At the CHGNet 0.3.0 (machine-learned potential) level, Li2PbSi (P63/mmc) (at 2 GPa) shows a volume per atom of 20.1 Å^3/atom.

According to MACE-MPA-0 (machine-learned potential), NaBiTe2 (I4_1/amd) has a volume per atom of 33.1 Å^3/atom.

According to DFT-PBEsol, rock-salt ScN (+0.8% (001) biaxial strain) has a volume per atom of 11.3 Å^3/atom. In experiments on unstrained ScN (Fm-3m), the volume is 10.94 Å³/atom (diffraction).

According to SevenNet-l3i5 (machine-learned potential), RhCo3 (P2_1/m) has a volume per atom of 11.9 Å^3/atom.

At the MACE-MPA-0 (machine-learned potential) level, PbNdZnTaO6 (F-43m) (at 5 GPa) shows a volume per atom of 12.8 Å^3/atom.

According to rigid-ion Morse (force field), Mg3Zn4O7 (R3m) (+2% (11-20) biaxial strain) has a volume per atom of 12.1 Å^3/atom.

At the SevenNet-0 (machine-learned potential) level, Pb2ZrTiO6 (Amm2) (under 10 GPa pressure) shows a volume per atom of 13.1 Å^3/atom.

At the DFT-r2SCAN level, WMoN2 (Cc) shows a volume per atom of 10.2 Å^3/atom.

According to PET-OMat-S (machine-learned potential), Mn2PCl (P3m1) (remark: not the ground state; doubtful: it relaxed to a cell whose proportions differ from the given one's by over 8%) has a volume per atom of 20.9 Å^3/atom.

According to PET-OMat-S (machine-learned potential), Mn3Zn2In (P4/mmm) has a volume per atom of 14.9 Å^3/atom.

According to GFN1-xTB (tight binding), InGa3N4 (P3m1) has a volume per atom of 13.9 Å^3/atom.

According to DFT-PBEsol, PbGe4Si7 (Cm) has a volume per atom of 22.2 Å^3/atom.